Computed values

Q: What does DFT (PBE) give for Hg2 Te3 Zn1 [C2] (+2% (100) biaxial strain)?
A: The volume is 33 Å³ per atom.

Task: estimate the vdW-DF-C09 result for Lu1 Te2 Tl1 [I4/mcm].
Answer: mean electron effective mass 0.26 electron masses

Q: What does WC give for C1 N1 Nb1 Zr1 [P4/mmm] (uniaxial strain ∥ [001]: -1.5%)?
A: The density of states within about 0.2 eV of the Fermi level is 0.358 states/eV per atom, the mean Fermi velocity is 7.878 10⁵ m/s, the energy relative to the unstrained cell is 5.823 meV/atom and the uniaxial stress, positive in tension is -10.69 GPa.

Task: estimate the PBE0@PBE result for Al1 Ga1 P1 Sb1 [I2₁2₁2₁] (strained +3.6% in shear between [100] and [001]).
Answer: computed smallest direct gap 1.578 eV

Q: What does B3PW91 give for Cu2 S1 [Pn3̄m]?
A: The computed band gap is 2.8 eV.
Measurements on Cu2 S1 (P21/c) find a band gap of 1.2 eV (indirect).

Q: What does DFT (PBEsol) give for Cu2CdGeTe4 [I-42m] (at 4 GPa)?
A: The lattice constant a is 6.023 Å, the lattice constant c is 11.65 Å, the density is 6.465 g/cm³, the mean distance to the nearest neighbour is 2.540 Å and the mean distance from the Cd site to its 4 nearest neighbours is 2.757 Å.
In experiments on Cu2CdGeTe4 (tetragonal, I-42m) at ambient pressure, a = 6.127 Å (X-ray diffraction) and the density is 6.05 g/cm³.

Task: estimate the PET-OMat-S (machine-learned potential) result for Ir1 O4 Ta1 [Pmmm].
Answer: bulk modulus 244 GPa

Q: What does RPBE give for M-type LuTaO₄ [C2/c]?
A: The volume is 12 Å³ per atom.
In experiments on LuTaO4 (P2/c), the volume is 11.92 Å³/atom (diffraction).

Task: estimate the PET-OMat-S (machine-learned potential) result for Co1 Ni1 Pt2 [Cm].
Answer: lowest optical phonon at the zone centre (negative if imaginary) 90.06 cm⁻¹

Task: estimate the DFT-LDA result for Cr [Im3̄m].
Answer: elastic constant C44 91.47 GPa, Poisson's ratio (Hill average) 0.317, longitudinal speed of sound in a polycrystal 7.703 km/s, transverse speed of sound in a polycrystal 3.985 km/s and elastic Debye temperature 600.8 K
Experiment gives Cr (Im-3m) a C44 of 99 GPa (bcc, 298 K), a Poisson's ratio of 0.21 (bcc), a longitudinal speed of sound of 6850 m/s (A2 (bcc), 323 K), a transverse speed of sound of 4005 m/s (293 K) and a Debye temperature of 630 K (low-temperature value).

Q: What does DFT (PBE) give for Al1 P2 Sc1 [P3m1]?
A: The volume is 24 Å³ per atom.

Task: estimate the DFT (PBEsol) result for C3 Ge1 Si3 Sn1 [R3m] ([11̄00] axis strained by +1%, remaining dimensions unchanged).
Answer: mean distance to the nearest neighbour 1.985 Å, shortest distance from Sn to its first shell of neighbours 2.107 Å and longest distance from Sn to its first shell of neighbours 2.232 Å

Task: estimate the DFT (PBEsol) result for Lu1 O7 Sc1 Si2 [C2].
Answer: hole mass (harmonic mean over directions) 2.622 m_e, shear modulus (Hill average) 69.69 GPa and Young's modulus (Hill average) 182.6 GPa

Task: estimate the optB86b-vdW result for PbBr2 [Cmce].
Answer: computed smallest direct gap 2.472 eV
When PbBr2 (Pnma) is measured, the optical gap is 3.93 eV (8 K, two-photon excitation spectroscopy).

Task: estimate the MACE-MPA-0+D3(BJ) (machine-learned potential) result for Hf3 O8 Si1 [P4̄3m] (lattice fixed to that of Hf₃TiO₈).
Answer: longitudinal speed of sound in a polycrystal 6.134 km/s, transverse speed of sound in a polycrystal 3.099 km/s and elastic Debye temperature 469.4 K

Q: What does DFT (PBE) give for Al2 As1 P1 [R3m]?
A: The computed smallest direct gap is 2.105 eV.